Computed values

güggenite (MgCu<sub>2</sub>O<sub>3</sub>)
functional: OFR2
density of states within about 0.4 eV of the Fermi energy: 0.350 states/eV per atom

A15 V<sub>3</sub>Al, Co incorporated on the Al sublattice, 1 in 8
functional: r2SCAN
density of states within about 0.4 eV of the Fermi energy: 1.189 states/eV per atom
spin polarization near E<sub>F</sub>: -9.45 %
total magnetization of the cell: 9.281 μ_B
highest spin moment of any atom: 0.903 μ_B

Ag2In (space group P-62m), Cd substituting for In (site 1 of 2), 11.1% Cd
functional: PBEsol
remark: doubtful: the k-mesh, or the interpolation on it, may be too coarse
density of states within about 0.4 eV of the Fermi energy: 0.245 states/eV per atom

Mg<sub>7</sub>Au (space group Fm-3m), neutral O interstitial, 64-atom cell
functional: LDA
remark: doubtful
density of states within about 0.4 eV of the Fermi energy: 0.448 states/eV per atom

AgCu3 (space group P4/mmm)
functional: r2SCAN+SOC
density of states within about 0.4 eV of the Fermi energy: 0.284 states/eV per atom

Fe<sub>6</sub>Co<sub>5</sub>Pt (space group P-3m1), Ni incorporated on the Fe sublattice (next to 8 Co and 6 Fe), 1 in 18
functional: HSE06
density of states within about 0.4 eV of the Fermi energy: 0.256 states/eV per atom
spin polarization near E<sub>F</sub>: -20.18 %
total magnetization of the cell: 88.41 μ_B
highest spin moment of any atom: 3.554 μ_B

PdNb2Se6 (space group C2/m)
functional: HSE06+D3(BJ)
density of states within about 0.4 eV of the Fermi energy: 0.131 states/eV per atom

ScCo4Zn (space group F-43m), Mg substituting for Zn, 1 in 4
functional: PBEsol
density of states within about 0.4 eV of the Fermi energy: 1.156 states/eV per atom
spin polarization near E<sub>F</sub>: -53.07 %
total magnetization of the cell: 17.18 μ_B
highest spin moment of any atom: 1.225 μ_B

MgIn<sub>2</sub>P<sub>2</sub> (space group P6<sub>3</sub>/mmc)
functional: optB88-vdW
density of states within about 0.4 eV of the Fermi energy: 0.094 states/eV per atom

Mg<sub>10</sub>LaPd<sub>2</sub> (space group Fmmm), Ca incorporated on the La sublattice, 1 in 4
functional: BEEF-vdW
density of states within about 0.4 eV of the Fermi energy: 0.528 states/eV per atom

AlB2-type CrB<sub>2</sub>
functional: r2SCAN+rVV10
density of states within about 0.4 eV of the Fermi energy: 0.397 states/eV per atom
spin polarization near E<sub>F</sub>: 63.17 %
highest spin moment of any atom: 2.049 μ_B
observed: ordered moment 0.5 μB (for Cr, in a cycloidal order, by neutron scattering, on a very thin sample)

Y<sub>3</sub>RhGa<sub>3</sub>Si<sub>2</sub> (space group P31m), neutral Ga-on-Y antisite defect, 27-atom cell
functional: r2SCAN
density of states within about 0.4 eV of the Fermi energy: 0.302 states/eV per atom

TaWS<sub>3</sub>Se, neutral W monovacancy in a sheet, 36-atom cell
functional: r2SCAN+SOC
density of states within about 0.4 eV of the Fermi energy: 0.423 states/eV per atom

Hf5MoSi4 (space group P4/m), neutral Mo interstitial, 30-atom cell
functional: HSE06
density of states within about 0.4 eV of the Fermi energy: 0.331 states/eV per atom

TiAgCu<sub>4</sub> (space group F-43m), neutral Ti monovacancy, 24-atom cell
functional: HSE06
density of states within about 0.4 eV of the Fermi energy: 0.421 states/eV per atom

Zr<sub>3</sub>Al<sub>2</sub>O (space group P4<sub>1</sub>32), S incorporated on the O sublattice, 1 in 4
functional: WC
density of states within about 0.4 eV of the Fermi energy: 0.508 states/eV per atom